Simulation summary

## Mo2 Sc1 V1 (P2/m, no. 10), (010)-plane biaxial strain: -1.5%
DFT (PBEsol) results
remark: without LO-TO splitting
highest Γ-point phonon frequency: 301 cm⁻¹

## Li1 Nb1 O3 (Pm-3m, no. 221)
DFT (PBEsol) results
remark: without LO-TO splitting
highest Γ-point phonon frequency: 556 cm⁻¹
expt.: Li1 Nb1 O3 (R-3): highest zone-centre phonon 738 cm⁻¹ (powder, Raman scattering)

## Co3 Ge1 Ru1 Si3 (R3, no. 146)
PET-OMat-S (machine-learned potential) results
remark: without LO-TO splitting
highest Γ-point phonon frequency: 402 cm⁻¹

## As1 Br1 Cd2 (R3m, no. 160)
optB88-vdW results
remark: without LO-TO splitting
highest Γ-point phonon frequency: 207 cm⁻¹

## Mg1 Te3 Zn2 (P3m1, no. 156)
DFT (PBEsol) results
remark: without LO-TO splitting
highest Γ-point phonon frequency: 276 cm⁻¹

## Cu1 Ge1 H12 N2 O6 (P-1, no. 2)
SevenNet-0+D3(BJ) (machine-learned potential) results
remark: doubtful: it relaxed to a cell whose proportions differ from the given one's by over 8%; without LO-TO splitting
highest Γ-point phonon frequency: 3438 cm⁻¹

## Hf1 O6 Pb2 Sn1 (P4mm, no. 99)
MACE-MPA-0 (machine-learned potential) results
remark: without LO-TO splitting
highest Γ-point phonon frequency: 710 cm⁻¹

## Co2 Cu1 Ge2 Mn1 (P-3m1, no. 164)
PET-OMat-S (machine-learned potential) results
remark: without LO-TO splitting
highest Γ-point phonon frequency: 275 cm⁻¹

## VFe2Al (Fm-3m), -4.5% uniaxial strain along [001], other dimensions held
DFT-LDA results
remark: without LO-TO splitting
highest Γ-point phonon frequency: 447 cm⁻¹

## O3 Se1 Sn2 (R-3m, no. 166)
WC results
remark: without LO-TO splitting
highest Γ-point phonon frequency: 525 cm⁻¹

## Hf1 Pt1 S4 (P2/m, no. 10), (100)-plane biaxial strain: +1.5%
optB88-vdW results
remark: without LO-TO splitting
highest Γ-point phonon frequency: 335 cm⁻¹

## Cu2O (Pn-3m), +2.4% biaxial strain in the (001) plane, other dimensions held
CHGNet 0.3.0 (machine-learned potential) results
remark: without LO-TO splitting
highest Γ-point phonon frequency: 445 cm⁻¹
expt.: unstrained Cu2O (Pn-3m): highest zone-centre phonon 79 meV, or 637 cm⁻¹ (Γ4- (Γ15-) mode)

## rutile SnO2 (P42/mnm, no. 136)
SevenNet-0 (machine-learned potential) results
remark: without LO-TO splitting
highest Γ-point phonon frequency: 699 cm⁻¹
expt.: highest zone-centre phonon 776 cm⁻¹ (rutile, B2g Raman)

## C1 O4 Sn1 (C2, no. 5)
SevenNet-0 (machine-learned potential) results
remark: without LO-TO splitting
highest Γ-point phonon frequency: 997 cm⁻¹

## Ba2 O8 Pt3 Zr2 (I4/mmm, no. 139)
PET-OMat-S (machine-learned potential) results
remark: without LO-TO splitting
highest Γ-point phonon frequency: 637 cm⁻¹

## rutile (TiO2)
MACE-MPA-0 (machine-learned potential) results
remark: without LO-TO splitting
highest Γ-point phonon frequency: 761 cm⁻¹
expt.: highest zone-centre phonon 826 cm⁻¹ (rutile, B2g, highest Raman-active mode)

## Au1 Ge2 Pt1 Zn2 (R3m, no. 160)
PET-OMat-S (machine-learned potential) results
remark: without LO-TO splitting
highest Γ-point phonon frequency: 166 cm⁻¹

## Mn1 O6 Sr2 Ti1 (P4/mmm, no. 123)
PET-OMat-S (machine-learned potential) results
remark: not the ground state; without LO-TO splitting
highest Γ-point phonon frequency: 656 cm⁻¹

## Ag1 Br1 F1 Na1 (R3m, no. 160)
PET-MAD-S 1.6 (machine-learned potential) results
remark: without LO-TO splitting
highest Γ-point phonon frequency: 202 cm⁻¹

## S2 V1, two-dimensional structure
PET-OMat-S (machine-learned potential) results
remark: without LO-TO splitting
highest Γ-point phonon frequency: 429 cm⁻¹

## Al4 As1 P1 Sb2 (Pm, no. 6)
PET-OMat-S (machine-learned potential) results
remark: without LO-TO splitting
highest Γ-point phonon frequency: 389 cm⁻¹

## WMoS2Se2, sheet, +1.6% uniaxial strain along a shortest lattice vector
Stillinger-Weber (force field) results
remark: without LO-TO splitting
highest Γ-point phonon frequency: 466 cm⁻¹

## Ge1 Si1 (Ama2, no. 40), +3% shear, axes [001] and [010]
MACE-MPA-0 (machine-learned potential) results
remark: without LO-TO splitting
highest Γ-point phonon frequency: 400 cm⁻¹
expt.: Si0.5Ge0.5 (diamond-type random alloy, Fd-3m): highest zone-centre phonon 490 cm⁻¹ (film, 300 K, Raman scattering)

## Au1 Nb1 (P4/mmm, no. 123)
DFT (PBE) results
remark: without LO-TO splitting
highest Γ-point phonon frequency: 137 cm⁻¹